According to DFT (r2SCAN), Ca(OH)2 [P-3m1] has a highest Γ-point phonon frequency including LO-TO splitting of 3816 cm-1. At the DFT-PBE level, 2H-tin(IV) sulfide shows a static dielectric constant ε0 of 12.0. Measurements on it find a static permittivity of 6.2 (along c, infrared reflectivity). According to vdW-DF3-opt2, ErAu2 [I4/mmm] has a lattice parameter along the a axis of 3.676 angstrom and a c-axis lattice parameter of 8.932 angstrom. Measurements on it find a = 3.665, c = 8.932 Å (CaC2 type). At the BLYP level, BiMn2O5 [Pbam] (remark: in its own antiferromagnetic order) shows a net spin moment of 0.00 μB/atom. At the HSE06+D3 level, spinel MnV2O4 (remark: D3 may have made this false) shows a volume per atom of 10.7 Å³/atom. When MnV2O4 (Fd-3m) is measured, the volume is 11.04 Å³/atom (diffraction). At the r2SCAN+D3 level, Ti3AlC2 (titanium aluminium carbide 312) [P63/mmc] shows a longitudinal elastic wave velocity of 9.21 km/s, a shear sound velocity of 5.77 km/s and a Debye temp. of 815 K. Experimentally, it has a longitudinal speed of sound of 8880 m/s (312 MAX phase), a transverse speed of sound of 5440 m/s (312 MAX phase) and a Debye temperature of 758 K (312 MAX phase, from elastic constants). According to hybrid DFT (HSE06), cubic niobium stannide has an E_form of -0.27 eV/atom. Experiment gives NbSn0.3333 (alloy, Pm-3n) a formation enthalpy of -21.59 kJ/mol (298 K, Knudsen effusion mass spectrometry at high temperature). According to RPBE, 1T-platinum(IV) sulfide [P-3m1] (remark: it relaxed far from the starting structure) has a highest Γ-point phonon frequency including LO-TO splitting of 318 cm-1.